Computed values

| Compound | Symmetry | System | Functional | Remark | Result | experiment |
|---|---|---|---|---|---|---|
| Hf2ScMnN4 | P4/mmm | neutral N-site vacancy (V_N) | r²SCAN | - | change in total supercell magnetisation on introducing a vacancy -0.51 μB | - |
| Hg10TiGe4Te20 | I-4 | - | r2SCAN+rVV10 | - | formation energy from the elements -0.17 eV/atom | - |
| Y8O17 | P-1 | - | r2SCAN+rVV10 | - | density ρ 5.20 g/cm³; E_compound − E_competing phases 32 meV atom⁻¹; E_coh 6.46 eV/atom | - |
| (10-11) rhombohedral NbKO3 surface | - | - | r2SCAN+rVV10 | may be polar | surface energy per unit area 1.11 J/m^2 | - |
| GeWO4 | C2/m | - | r2SCAN+rVV10 | with spin-orbit coupling | E_compound − E_competing phases 42 meV atom⁻¹ | - |
| MnCoSb | P4/nmm | - | r²SCAN | - | total magnetic moment per atom 1.69 Bohr magnetons per atom | MnCoSb (Fm-3m): saturation moment per atom 1.333 μB (magnetization) |
| Gd4O3(O2)3 | Cm | - | r2SCAN+rVV10 | the magnetic order is undecided | max. atomic moment 6.85 μB; saturation magnetisation μ_0M_s 0.00 T; energy of the lowest non-ferromagnetic order relative to the ferromagnetic state -2 meV per magnetic atom | - |
| VSi2O6 | P-1 | - | r2SCAN+U | - | calculated minimum vertical gap between the valence and conduction bands 1.85 eV | - |
| TaIrF9 | P-1 | - | r2SCAN+D4 | - | density ρ 5.85 g/cm³; E_compound − E_competing phases 78 meV atom⁻¹ | - |
| TaN2H2 | R3m | (11-20) surface | r2SCAN+rVV10 | - | surface energy per unit area 2.00 J/m^2 | - |
| Rb31GaB2F8Br24Cl6 | R3m | - | HSE | - | calculated energy gap 4.69 eV | - |
| Co3Pt | Pmma | - | r²SCAN | - | max. atomic moment 2.13 μB; saturation magnetisation μ_0M_s 1.50 T; magnitude of the spin polarization at the Fermi level 68 %; energy of the lowest non-ferromagnetic order relative to the ferromagnetic state 42 meV per magnetic atom | Co3Pt (phase not stated): saturation magnetisation 1.382 T |
| Cu4BaKS4 | Cmmm | - | r²SCAN | - | atomic volume 19.0 Å³ per atom | - |
| Ni5NbLi2Sb2 | I4/mmm | - | r²SCAN | - | incompressibility 67 GPa | - |
| Ir8In7K15O30 | C2/m | - | HSE | - | calculated energy gap 2.73 eV | - |
| Ta3SiB4 | P-6m2 | - | r²SCAN | - | total magnetic moment per atom 0.00 Bohr magnetons per atom | - |